chromium tetraphosphide (CrP₄) (C2/c) | optB86b-vdW | total magnetic moment per atom: 0.0 μB/atom
thallium mercury selenide (Tl₂Hg₃Se₄) (C2/c) | r²SCAN0 | calculated E_g: 2.8 eV [measured: optical gap 1.57 eV (at an unstated temperature)]
monoclinic nickel tungstate | r²SCAN+U, harmonic (remark: with Born charges and ε∞ in PBEsol+U) | ω_max(Γ) with LO-TO splitting: 898 cm^-1
Cs₂CdGe₃S₈ (P2₁2₁2₁), geometry from r2SCAN plus rVV10 nonlocal correlation | B3LYP | calculated smallest valence-to-conduction band separation at the same k-point: 3.70 eV [measured: band gap 3.38 eV (orthorhombic)]
europium(III) tungstate (Eu₂W₃O₁₂) (C2/c) | HSE06 | optical permittivity ε_opt: 3.70
C15 TaCo₂ | rVV10 | lattice parameter a: 6.763 Å [measured: a = 6.72 Å (MgCu2 type (C15))]
cubic iron germanide | MS2 | longitudinal sound speed: 5.95 km/s | v_T: 3.53 km/s | θ_Debye: 506 K [measured: Debye temperature 390 K (cubic B20, single crystal, calorimetric, low-temperature specific heat)]
Sr (Fm-3m) | rVV10 | volume per atom: 52 A^3/atom [measured: volume 56.32 Å³/atom (diffraction)]
wolframite-type manganese tungstate | LAK | shear modulus (isotropic average): 51.0 GPa | E_iso: 136 GPa | aggregate Poisson's ratio: 0.334 | second-order elastic constant C11: 205 GPa | second-order elastic constant C12: 92.9 GPa | second-order elastic constant C13: 107 GPa
L12-ordered CrPt₃ | r²SCAN+D3 | volume per atom: 15 A^3/atom [measured: volume 14.52 Å³/atom (diffraction)]
CsCuZrS3 (Cmcm) | r²SCAN | lattice parameter a: 3.792 Å | unit-cell parameter b: 15.552 Å | c: 9.861 Å [measured: a = 3.781 Å (single crystal, 293 K, single-crystal X-ray diffraction, on the paper's own axes)]
RuO2 (Pa-3) | LAK | lattice parameter a: 4.928 Å [measured: a = 4.859 Å (time-of-flight neutron powder diffraction)]
Cu2CdSiS4 (Pmn21) | RPBE | volume per atom: 20 A^3/atom [measured: volume 19.24 Å³/atom (diffraction)]
orthorhombic SrPbO3 (Pnma), on the r2SCAN structure | LC-ωPBE | calculated smallest valence-to-conduction band separation at the same k-point: 5.83 eV [measured: band gap 1.76 eV (optical)]
BiSeI (Pnma) | PBEsol | calculated smallest valence-to-conduction band separation at the same k-point: 1.44 eV [measured: BiSeI (Pnma): smallest direct gap 1.39 eV (film, room-temperature photoluminescence peak)]
A15 trichromium silicide | SCAN | lattice parameter a: 4.483 Å [measured: a = 4.56 Å]